Simulation summary

compound & space group & theory & remark & highest optical phonon frequency at Γ [cm-1] & lab value \\
\hline
Cr$_2$O$_8$Sr$_3$Y & P1 & r2SCAN+U & without LO-TO splitting & 734 & - \\
MgSrTe$_2$ & R-3m & r2SCAN+rVV10 & without LO-TO splitting & 220 & - \\
MgSb & Pbca & r2SCAN+rVV10 & without LO-TO splitting & 281 & - \\
C$_2$Ca-III & - & r²SCAN & without LO-TO splitting & 1931 & C2Ca (I4/mmm): highest zone-centre phonon 1860 cm⁻¹ (powder) \\
Ba$_2$O$_6$WY & P4$_2$/m & r2SCAN+U & without LO-TO splitting & 813 & - \\
F$_{12}$KLi$_4$Pd$_3$ & Im-3 & r²SCAN & without LO-TO splitting & 523 & - \\
Co$_4$Nb$_4$Si$_7$ & I4/mmm & r²SCAN & without LO-TO splitting & 470 & - \\
ClHOPb & C2/m & r2SCAN+rVV10 & without LO-TO splitting & 3721 & ClHOPb (Pnma): highest zone-centre phonon 3506 cm⁻¹ (Raman microscopy) \\
α-GeN$_2$Sr$_2$ & - & r²SCAN & without LO-TO splitting & 657 & - \\
Ba$_3$O$_8$P$_2$ & P2$_1$/c & r²SCAN & has imaginary modes; without LO-TO splitting & 1076 & Ba3O8P2 (R-3m): highest zone-centre phonon 1043 cm⁻¹ (powder, Raman) \\
Cr$_2$Mg$_3$O$_{12}$Si$_3$ & Ia-3d & r2SCAN+U & without LO-TO splitting & 1045 & - \\
F$_5$FeMo & C2/c & r2SCAN+U & has imaginary modes; without LO-TO splitting & 630 & - \\